Formula & Space group & observed & Method & Remark & Result \\
\hline
HoIr intermetallic & Pm-3m & - & r2SCAN+D3 & 4f moments left out & Ir spin moment 0.18 Bohr magnetons \\
InAlP2 & I-42d & Al0.5In0.5P (alloy, F-43m): smallest direct gap 2.69 eV (film, 5 K) & r2SCANh & - & computed lowest direct bandgap 2.45 eV \\
hexagonal LuMnO3 & P63cm & - & r2SCAN+rVV10 & - & bulk modulus B0 182 GPa \\
Ba2TiO4 & P21/c & - & hybrid DFT (HSE06) & - & a 6.164 Å; b-axis lattice constant 7.672 Å; c-axis lattice parameter 11.878 Å; β 117.43 degrees \\
europium indium arsenide (EuIn2As2) & P63/mmc & - & DFT (LDA) & - & longitudinal sound speed 3.75 km/s; shear sound velocity 2.08 km/s; ΘD 233 K \\
NaInSe2 & R-3m & a = 3.972, c = 20.89 Å (CsCl2I type) & DFT-PBEsol & - & a 3.973 Å; c-axis lattice parameter 20.887 Å \\
silver tungsten oxide (Ag2WO4) & Pnn2 & - & DFT-PBEsol & the highest of several in any direction & zone-center LO phonon frequency 870 cm⁻¹ \\
chalcopyrite-type ZnSnSb2 & - & band gap 0.4 eV (chalcopyrite) & HSE06+D3 & - & computed energy band gap 0.78 eV \\